Calculated properties

simple cubic Bi (space group Pm-3m), at 0.5 GPa by RPBE => B_0 45 GPa; vs experiment: Bi (I, R-3m) at ambient pressure: bulk modulus 31.5 GPa
cubic gallium(III) nitride, +3% biaxial strain in the (110) plane, other dimensions held by DFT (PBE) => hole conductivity effective mass (directional harmonic mean) 0.310 m₀; vs experiment: unstrained GaN (P63mc): hole mass 0.6 m_e (300 K)
PbCdSSe (space group Pmm2) by PET-OMat-S (machine-learned potential) => lowest q = 0 optical phonon frequency ν_opt (minus sign if imaginary) 31.71 1/cm
Ni4InBi (space group F-43m) by DFT (PBEsol) => magnetic moment 0.01 Bohr magnetons per atom
intermetallic Cu3Co2Ni (space group P-3m1) by DFT (r2SCAN) => mean atomic volume 11.3 Å3/atom
Ti2PBr (space group P-6m2), +1% biaxial strain in the (0001) plane by PET-OMAD-S (machine-learned potential) => mean atomic volume 16.4 Å3/atom
vacancy-ordered double perovskite caesium hexachloroplumbate(IV), at 6 GPa by DFT (PBEsol) => computed smallest direct gap 0.787 eV
wurtzite aluminium arsenide (space group P63mc) by HSE06@PBE => computed electronic band gap 2.41 eV; vs experiment: AlAs (zincblende, F-43m): band gap 2.15 eV (300 K, indirect, excitonic gap, photoluminescence)
MgLaYO4 (space group I4mm) by SevenNet-0 (machine-learned potential) => mean atomic volume 13.1 Å3/atom
hexagonal delafossite copper scandium oxide, on the lattice of CuInO2 by MACE-MPA-0 (machine-learned potential) => lowest q = 0 optical phonon frequency ν_opt (minus sign if imaginary) 53.83 1/cm
SrSbSe3 (space group R-3) by PBE+D3(BJ) => conduction-band effective mass 0.71 m₀
LiInSn2O6 (space group Pmm2) by DFT (PBE) (remark: doubtful) => hole conductivity effective mass (directional harmonic mean) 4.665 m₀
Ga3Al2PAs4 (space group R3m), -2% uniaxial strain along [0001] by TPSS => computed electronic band gap 0.97 eV
vacancy-ordered double perovskite Rb2TiCl6 (space group Fm-3m) by DFT (PBEsol) => B_0 14 GPa
tetragonal rutile stannic oxide, at 5 GPa by PET-OMat-S (machine-learned potential) => mean atomic volume 12.3 Å3/atom; vs experiment: SnO2 (P42/mnm) at ambient pressure: volume 11.91 Å³/atom (diffraction)
Sr3Zr2RuO9 (strontium zirconium ruthenium oxide) (space group P4/mmm) by DFT (PBEsol) => formation energy -2.82 eV/atom